Task: estimate the HSE06+D3 result for LiZrCl4 (space group P2/m).
Answer: V/N 21.3 Å³/atom

Experiment gives CdAl2S4 (I-4) a volume of 22.82 Å³/atom (diffraction).
Task: estimate the r2SCAN result for CdAl2S4 (space group I-42m).
Answer: V/N 22.5 Å³/atom

Task: estimate the r2SCAN result for ZnTiWO6 (space group R3).
Answer: V/N 11.5 Å³/atom

Task: estimate the r2SCAN+rVV10 result for Ba4N2IBr (space group R-3m).
Answer: V/N 30.0 Å³/atom

Task: estimate the r2SCAN+D4 result for BrCCdLu (space group #164).
Answer: V/N 20.0 Å³/atom

Task: estimate the r2SCAN result for ytterbium dialuminide (space group #227).
Answer: V/N 20.0 Å³/atom

Q: What does PBE give for BInO₂ (space group #4)?
A: The V/N is 18.8 Å³/atom.

Task: estimate the PBE result for CrGeNb (space group #189).
Answer: V/N 14.8 Å³/atom

In experiments on HoIn (Pm-3m), the volume is 26.88 Å³/atom (diffraction).
Q: What does r2SCAN give for HoIn (space group #221)?
A: The V/N is 25.8 Å³/atom.

Q: What does r2SCAN+rVV10 give for Na4CdSb2 (space group R-3m)?
A: The V/N is 33.3 Å³/atom.

Measurements on KAg3Se2 (C2/m) find a volume of 23.98 Å³/atom (diffraction).
Q: What does HSE06 give for KAg3Se2 (space group C2/m)?
A: The V/N is 24.9 Å³/atom.

Measurements on CaGaGe (P63/mmc) find a volume of 22.31 Å³/atom (diffraction).
Q: What does r2SCAN give for CaGaGe (space group P63/mmc)?
A: The V/N is 22.1 Å³/atom.